{"formula": "TiTaSi4", "sg": "Amm2, no. 38", "xc": "PET-OMAD-S (machine-learned potential)", "volume [Å3/atom]": 14.2}
{"formula": "Ni3Mo3Ge2Si", "sg": "P-6, no. 174", "xc": "DFT (PBEsol)", "volume [Å3/atom]": 13.0}
{"formula": "NaCl-type cesium fluoride", "lab value": "volume = 27.11 Å³/atom (diffraction)", "xc": "PET-OMAD-S (machine-learned potential)", "volume [Å3/atom]": 26.3}
{"formula": "ordered Mg0.5Zn0.5O", "sg": "Ima2, no. 46", "xc": "rigid-ion Morse (force field)", "volume [Å3/atom]": 11.9}